Computed values

HSE06+D3(BJ) predicts that orthorhombic C2N2S (space group #61) ((100)-plane biaxial strain: +2%) has a computed bandgap energy of 5.01 eV.
PBEsol gives orthorhombic Ag2Zn5Al (space group #55) a computed bandgap energy of 0.00 eV.
r2SCAN gives tetragonal MgMnSi (space group #129) (+2.4% axial strain in the [001] direction) (remark: doubtful) a volume per atom of 16.0 Å^3/atom.
PET-OMat-S (machine-learned potential) predicts that rhombohedral Zr2IrNi3 (space group #166) has a volume per atom of 14.7 Å^3/atom.
PBEsol predicts that trigonal InGaB2N4 (space group #156) has an incompressibility of 215 GPa.
r2SCAN predicts that rhombohedral HgMg4S2Te3 (space group #160) has an orientationally averaged effective hole mass (harmonic average) of 0.282 m₀.
PBEsol predicts that rhombohedral HfSi4C5 (space group #160) has a ΔEf of -0.14 eV atom⁻¹.
PBEsol gives orthorhombic TiNbMo14 (space group #65) (+3% axial strain in the [001] direction) (remark: doubtful) a total energy per atom referenced to zero strain of 11.71 meV per atom.
AM05 gives tetragonal CsNa2TaSe4 (space group #121) an orientationally averaged effective hole mass (harmonic average) of 1.208 m₀, a modulus of rigidity (Hill average) of 6.76 GPa, an isotropic Young's modulus in the Voigt–Reuss–Hill (VRH) scheme of 17.91 GPa, an elastic modulus C11 of 35.37 GPa and an elastic modulus C12 of 15.09 GPa.
PBEsol gives Pd6AuCu (space group P4/mmm) (-1.2% uniaxial strain along [001]) (remark: doubtful) a DOS near EF (about ±0.2 eV) of 1.030 states/eV per atom.
MACE-MPA-0 (machine-learned potential) gives orthorhombic ZrPtSi (space group #62) (+1.2% axial strain in the [100] direction) a total energy per atom referenced to zero strain of 1.426 meV per atom and a stress along the uniaxial loading direction (positive for tension) of 2.291 GPa.
rVV10 gives monoclinic C12H20CoN2O12 (space group #12) (pressurized to 1 GPa) (remark: without LO-TO splitting) a highest phonon wavenumber at q = 0 (without LO–TO splitting) of 3364 cm⁻¹.
PBEsol gives ZrNb2VN4 (space group P2/m) (spins ferromagnetic) a volume per atom of 10.4 Å^3/atom.
RS-DDH gives Al5Sb3Se3 (space group Pmm2) (+0.8% uniaxial strain along [010]) a computed bandgap energy of 1.48 eV.
r2SCAN gives tetragonal Hf2Ni2AlAs (space group #122) (-1% axial strain in the [001] direction) a computed smallest direct gap of 0.688 eV.
WC gives rhombohedral PdCo3GeSi3 (space group #146) (pressurized to 5 GPa) a computed bandgap energy of 0.00 eV.
PBEsol predicts that cubic MgIrRhAl (space group #216) ((001)-plane biaxial strain: +3%) has a DOS near EF (about ±0.2 eV) of 0.289 states/eV per atom, an average vF of 8.552 10⁵ m/s, a total energy per atom referenced to zero strain of 25.11 meV per atom and a mean biaxial stress (tension positive) of 9.480 GPa.
r2SCAN+D3(BJ) predicts that Bi2Sb4SeTe8 (space group Cm) has a volume per atom of 33.0 Å^3/atom.
HSE06 gives Ca2N2Br (space group C2/c) a computed bandgap energy of 0.00 eV.
MACE-MPA-0 (machine-learned potential) predicts that rhombohedral silver aluminate (AgAlO2) (space group #160) has a volume per atom of 12.9 Å^3/atom. Experiment gives AgAlO2 (P63/mmc) a volume of 11.09 Å³/atom (diffraction).
r2SCAN predicts that orthorhombic Ru2Ni3Al3Si2 (space group #38) ((001)-plane biaxial strain: +2%) has a volume per atom of 12.3 Å^3/atom.
vdW-DF-cx predicts that tetragonal C3H9In (space group #86) (pressurized to 4.5 GPa) has a CBM effective mass of 0.80 m₀.
PBEsol predicts that hexagonal Sc3Hf3MnTeSe (space group #174) (spin polarization neglected) has a unit cell dimension a of 7.571 Å, a unit-cell parameter c of 3.552 Å, a density ρ of 8.775 g cm⁻³ and an average nearest-neighbour interatomic distance of 2.722 Å.
HSE06 predicts that NiPtBi3 (space group P21/m) (-0.75% uniaxial strain along [001]) has a computed bandgap energy of 0.00 eV.
HISS+SOC gives Al2B2P3As (space group P3m1) a computed smallest direct gap of 1.356 eV.
PET-OMat-S (machine-learned potential) gives V6MoFe (space group P4/mmm) a ΔEf of -0.09 eV atom⁻¹.
r2SCAN gives monoclinic Ag2CdSiSSe3 (space group #8) a modulus of rigidity (Hill average) of 15.27 GPa, an isotropic Young's modulus in the Voigt–Reuss–Hill (VRH) scheme of 41.95 GPa, a Hill-averaged Poisson ratio of 0.374, a vL (polycrystal) of 3.800 km s⁻¹ and a transverse elastic wave velocity in the polycrystal of 1.707 km s⁻¹.
PBEsol predicts that orthorhombic GaAl2BP4 (space group #44) (remark: doubtful: the average over energy may be far from the value at the Fermi level itself, and can even change the other way) has a DOS near EF (about ±0.2 eV) of 0.310 states/eV per atom.
HSE06+BSE gives AlGa3N4 (space group Amm2) an index of refraction at 589 nm (excitons included) of 2.297.
r2SCAN gives rhombohedral Au2Cu3 (space group #166) a unit cell dimension a of 2.801 Å, a unit-cell parameter c of 31.59 Å, a density ρ of 13.57 g cm⁻³, an average nearest-neighbour interatomic distance of 2.605 Å and a shortest distance between gold and a neighbouring atom of 2.690 Å.
PBEsol predicts that rhombohedral CuGaTi2O6 (space group #146) ((10-10)-plane biaxial strain: -2.4%) has a unit-cell parameter c of 13.34 Å, a density ρ of 5.500 g cm⁻³, an average nearest-neighbour interatomic distance of 1.892 Å, a minimum first-shell coordination distance d_min of Ti of 1.865 Å, a first-shell Ti bond distance (max.) of 2.115 Å and an εzz (z normal to the (10-10) plane) of 2.376 %.
r2SCAN gives tetragonal Ru4Pd4Ni (space group #139) (+1% axial strain in the [001] direction) a reflectance (589 nm) of 77.17 %, a refractive index at 589 nm of 2.661, an optical constant k at λ = 589 nm of 5.763, a refractive index at 193 nm of 0.766 and an optical constant k at λ = 193 nm of 2.134.